Simulation summary

Q: What does PBE+D3(BJ) give for NbMoSe2S2 (P-6m2)?
A: The theoretical band gap is 0.00 eV.

Q: What does CHGNet 0.3.0 (machine-learned potential) give for YLuO₃ (P3m1, No. 156)?
A: The volume is 13.3 Å³/atom.

Task: estimate the PET-OMat-S (machine-learned potential) result for CoGa₂ (P4/mmm, No. 123).
Answer: lowest optical phonon at the zone centre (negative if imaginary) 105.5 cm⁻¹

Task: estimate the DFT (PBE) result for BaPbSr₂Hf₄O₁₂ (I4/mmm, No. 139) (-0.5% (001) biaxial strain) (remark: doubtful).
Answer: hole mass (harmonic mean over directions) 1.649 m_e

Task: estimate the revTPSS result for BiSbSTe₂ (R3m, No. 160) (remark: doubtful: it includes the strain energy of another functional's geometry).
Answer: formation energy 0.03 eV/atom

Task: estimate the DFT-LDA result for B2 ScAl (Pm3̄m, No. 221) (-1.2% (001) biaxial strain).
Answer: theoretical band gap 0.00 eV

Task: estimate the CHGNet 0.3.0 (machine-learned potential) result for Ru₂Cu₃ (R3̄m, No. 166) (-1% (0001) biaxial strain).
Answer: energy relative to the unstrained cell 2.065 meV/atom and mean in-plane stress, positive in tension -2.989 GPa

Q: What does DFT (PBEsol) give for SrGa₂As₂ (P2₁/c, No. 14) (-3% (001) biaxial strain) (remark: doubtful: the k-points may have missed a band edge, or a crossing of bands)?
A: The theoretical smallest direct gap is 1.252 eV.

Task: estimate the DFT (PBEsol) result for cubic perovskite SrVO₃ (remark: doubtful).
Answer: magnetic moment 0.05 μB/atom

Q: What does DFT (PBEsol) give for Sn₂GeSi (Cm, No. 8)?
A: The density of states within about 0.2 eV of the Fermi level is 0.372 states/eV per atom and the mean Fermi velocity is 9.321 10⁵ m/s.

Task: estimate the DFT (PBE) result for InSc2AlN4 (P-4m2) (-2.25% uniaxial strain along [100], other dimensions held).
Answer: hole mass (harmonic mean over directions) 1.069 m_e, energy relative to the unstrained cell 5.723 meV/atom and uniaxial stress, positive in tension -5.746 GPa

Task: estimate the revPBE result for sodium chromium oxide (C2/m, No. 12) (+3% (001) biaxial strain).
Answer: theoretical band gap 1.69 eV

In the lab, WSe2 (2H, P63/mmc) shows a C33 of 52.1 GPa (few layers, 300 K, Raman spectroscopy with linear chain analysis) and a C44 of 18.6 GPa (few layers, 300 K, Raman spectroscopy with linear chain analysis).
Q: What does rev-vdW-DF2 give for 2H-WSe2 (P63/mmc)?
A: The elastic constant C33 is 50.00 GPa, the elastic constant C44 is 17.19 GPa and the Poisson's ratio (Hill average) is 0.202.

Task: estimate the DFT (PBEsol) result for Ti₂GaAl (Cmmm, No. 65).
Answer: density of states within about 0.2 eV of the Fermi level 0.844 states/eV per atom, mean Fermi velocity 3.212 10⁵ m/s, shear modulus (Hill average) 73.93 GPa, Young's modulus (Hill average) 185.5 GPa, Poisson's ratio (Hill average) 0.254 and longitudinal speed of sound in a polycrystal 6.583 km/s

Q: What does DFT (PBE) give for Cd2WMoO8 (P2)?
A: The volume is 13.0 Å³/atom.

Task: estimate the MACE-MPA-0 (machine-learned potential) result for ScPb2TaO6 (Pmm2) (+1% biaxial strain in the (001) plane, other dimensions held).
Answer: energy relative to the unstrained cell 2.677 meV/atom and mean in-plane stress, positive in tension 2.936 GPa